zinc-blende CdTe (space group F-43m), start: HSE06 by G₀W₀@HSE06 => minimum direct G0W0 band gap (HSE06 starting point) 1.91 eV, G0W0 offset of the lowest direct gap above the band gap (HSE06 starting point) 0.00 eV [experimental value: band gap 1.5 eV (bulk)]
tetragonal Pd5TlAs (space group No. 123) by r2SCAN => width of the spectral range with hyperbolic behavior 0.00 eV, C* (CIE L*C*h) 8, CIE L* 84, a* value -3, CIE b* 8, minimum principal-axis plasma energy ħω_p,min 3.03 eV
triclinic TlTaBr5Cl3 (space group No. 1) by r²SCAN+rVV10 => atomic volume 29.4 Å3/atom
orthorhombic Ac2NbO4N (space group No. 62) by r2SCAN => ε∞ (r2SCAN) 4.93
NiAs-type TiS, compare: structure by PBEsol => PBEsol equilibrium volume 14.26 Å3/atom, E_form at the PBEsol level -1.590 eV per atom [experimental value: volume 15.18 Å³/atom (diffraction), formation enthalpy -65 kcal/mol (298 K)]
tetragonal LaCo2B2N (space group No. 139) by r2SCAN => atomic volume 11.0 Å3/atom
orthorhombic LaIrC2 (space group No. 38) by PBEsol => resistivity ρ at 300 K 64.1 μΩ cm
monoclinic K2Zr3O7 (space group No. 11) by r²SCAN+rVV10 => E_form -3.26 eV per atom